## TiSiO₄ (P2/c, monoclinic), pressurized to 8 GPa
rVV10 results
calculated band gap: 2.49 eV

## In₂GaAlS₆ (P-6m2, hexagonal)
RPBE+D3 results
ΔH_f: -0.69 eV/atom

## CrCl3, sheet
DFT-PBE results
calculated min. direct gap: 1.966 eV

## TiSSe (P-3m1)
DFT-PBEsol results
remark: doubtful: it includes the strain energy of another functional's geometry
ΔH_f: -1.11 eV/atom

## MgTiCo₆C₂ (P4/mmm, tetragonal), under uniaxial strain of -1% in the [100] direction
DFT-r2SCAN results
energy difference ΔE with respect to the unstrained lattice: 1.205 meV per atom
uniaxial stress (tension positive): -3.743 GPa

## TiSnS₄, 2D sheet
AM05 results
ΔH_f: -0.75 eV/atom

## SrSnO₃ (Imma, orthorhombic)
B3LYP results
calculated band gap: 3.72 eV
observed: SrSnO3 (Pnma): band gap = 4.1 eV

## ScSb3Se2Te4, sheet
DFT (LDA) results
remark: doubtful
ionization potential (IP): 5.11 eV